First-principles data

Crystal  Space group  Case  Method  Remark  Result  lab value
SrZnTaO₄  I4mm  -  DFT (PBEsol)  -  formation energy -2.33 eV atom⁻¹  -
TiGeSi₂O₈  P3m1  under 20 GPa  r2SCAN meta-GGA  -  mean atomic volume 17.2 Å³/atom  -
cubic K2SiF6  Fm-3m  +3% uniaxial strain along [111]  r2SCAN meta-GGA  -  mean atomic volume 14.6 Å³/atom  unstrained K2SiF6 (Fm-3m): volume 14.99 Å³/atom (diffraction)
Cd4CuGaO6  P2/m  -  SevenNet-l3i5 (machine-learned potential)  -  formation energy -0.99 eV atom⁻¹  -
Hf2ZrO6  Immm  -  DFT (PBEsol)  without LO-TO splitting  ω_max(Γ) 662 cm^-1  -
3C-SiC  -  shear strain of +4.5% between the [001] and [110] directions  GW (G0W0 from LDA)  -  theoretical band gap 2.02 eV  unstrained SiC (3C, F-43m): band gap 2.3 eV (indirect)
lonsdaleite Si  -  uniaxial [0001] strain of +0.8%  r2SCAN meta-GGA  -  electron effective mass 0.27 m_0  unstrained Si (Fd-3m): electron mass 0.26 mₑ (a conductivity mass)
SnGeTe2  -  sheet  r2SCAN meta-GGA  doubtful  electron affinity χ 3.51 eV  -
YGaAlN₃  Cm  -  DFT (PBEsol)  -  electron effective mass 0.67 m_0  -
CuAgBr2  P-4m2  -  DFT (PBEsol)  -  formation energy -0.35 eV atom⁻¹  -
galena (PbS)  -  -  DFT (PBE)  without LO-TO splitting  ω_max(Γ) 36 cm^-1  highest zone-centre phonon 65.04 cm⁻¹ (300 K, zone-centre TO phonon)
AlGa₃O₆  Cm  -  rSCAN  doubtful: it includes the strain energy of another functional's geometry  formation energy -2.44 eV atom⁻¹  -
CsBiO₃  Pm3̄m  -  DFT-LDA  -  mean atomic volume 16.3 Å³/atom  -
Ga2AlAs3  Imm2  +1.5% biaxial strain in the (001) plane  HSE06@PBE  -  theoretical band gap 1.38 eV  -
BaSbCl  Cc  uniaxial [010] strain of +1.5%  DFT (PBEsol)  -  energy relative to the unstrained structure 0.140 meV/atom; longitudinal stress in uniaxial tension (+) or compression (−) 0.127 GPa  -
MgPb2Se2Te  Imm2  +1.5% biaxial strain in the (010) plane  PBE0@PBE  -  theoretical direct gap E_g,dir 1.804 eV  -
PdInSn  Amm2  -  PET-OMat-S (machine-learned potential)  without LO-TO splitting  ω_max(Γ) 137 cm^-1  -
TaNbW₂C₂N₂  Pmm2  -  TPSS  -  electronic density of states near the Fermi level (within about 0.2 eV) 0.131 states/eV per atom  -
NbTiO₄  Pmn2₁  -  LAK  doubtful  electronic density of states near the Fermi level (within about 0.4 eV) 0.401 states/eV per atom  -
Ru3Ga  P63/mmc  -  DFT-LDA  doubtful: the average over energy may be far from the value at the Fermi level itself, and can even change the other way  electronic density of states near the Fermi level (within about 0.2 eV) 1.489 states/eV per atom  -
SnGeSeTe  Pm  -  DFT-LDA  doubtful: the gap is so narrow that the bands may be inverted  electron effective mass 0.19 m_0  -
RuAs₄  P1̄  -  DFT (PBEsol)  -  ρ_calc 7.112 g/cc; average nearest-neighbor distance 2.422 Å; length of lattice vector a 5.037 Å; b 7.556 Å; lattice constant c 8.048 Å; mean As-site bond distance (CN = 4) 2.463 Å  -
Na₂Te  Pnma  -  DFT (PBE)  -  formation energy -0.91 eV atom⁻¹  Na2Te (cubic, Fm-3m): formation enthalpy -353 kJ/mol (298 K)
Mo₂SSe₃  P3m1  -  GFN1-xTB (tight binding)  doubtful: it relaxed to a cell whose proportions differ from the given one's by over 8%  mean atomic volume 19.6 Å³/atom  -
MnTi₂SnO₆  R3  -  DFT-LDA  doubtful: it includes the strain energy of another functional's geometry  formation energy -2.55 eV atom⁻¹  -
V₃MoSe₆Te₂  Pm  same cell size and shape as W₃MoSe₆Te₂  rev-vdW-DF2  -  magnetic moment per atom 0.15 Bohr magnetons per atom  -
WSiC₂  Pm  -  PW91  -  electronic density of states near the Fermi level (within about 0.4 eV) 0.362 states/eV per atom  -
YGaN2  R-3m  -  PET-MAD-S 1.6 (machine-learned potential)  -  mean atomic volume 11.9 Å³/atom  -
In₈AsPSb₆  Imm2  uniaxial [100] strain of +0.75%  r2SCAN meta-GGA  -  mean atomic volume 33.2 Å³/atom  -
BiCoO3  P4mm  at 6 GPa  r2SCAN meta-GGA  -  theoretical direct gap E_g,dir 0.671 eV  -
Ga₂Al₂SbPAs₂  Ama2  -  DFT-LDA  -  electron effective mass 0.14 m_0  -
CuAuRe₂O₈  I4̄  -  PW91  -  theoretical direct gap E_g,dir 0.799 eV  -